| compound | space group | experiment | functional | energy of formation [eV/atom] |
|---|---|---|---|---|
| Ba2B6O9(OH)4 | P21, No. 4 | - | r2SCAN+rVV10 | -2.48 |
| YbPO4 | I41/amd | formation enthalpy -1937 kJ/mol (powder, 298 K, oxide-melt drop solution calorimetry) | revPBE+D3 | -2.69 |
| Ti2Ga | P63/mmc | formation enthalpy -117 kJ/mol (powder, 298 K, direct synthesis calorimetry) | PET-OMat (a learned potential that was trained on PBE), at its own relaxed structure and not DFT's | -0.41 |
| kagome Fe3Sn2 | R-3m, No. 166 | - | vdW-DF2 | 0.17 |
| Tl2Cd2(SO4)3 | P213, No. 198 | - | B3LYP | -1.40 |
| La3Se4 | I-43d | formation enthalpy -1340 kJ/mol, or -1.984 eV/atom (298 K) | BEEF-vdW | -2.03 |
| antifluorite K2O | - | formation enthalpy -86.4 kcal/mol (anti-fluorite, 298 K) | DFT (PBE) | -1.01 |
| Pt2B | P63/mmc, No. 194 | - | rVV10 | -0.12 |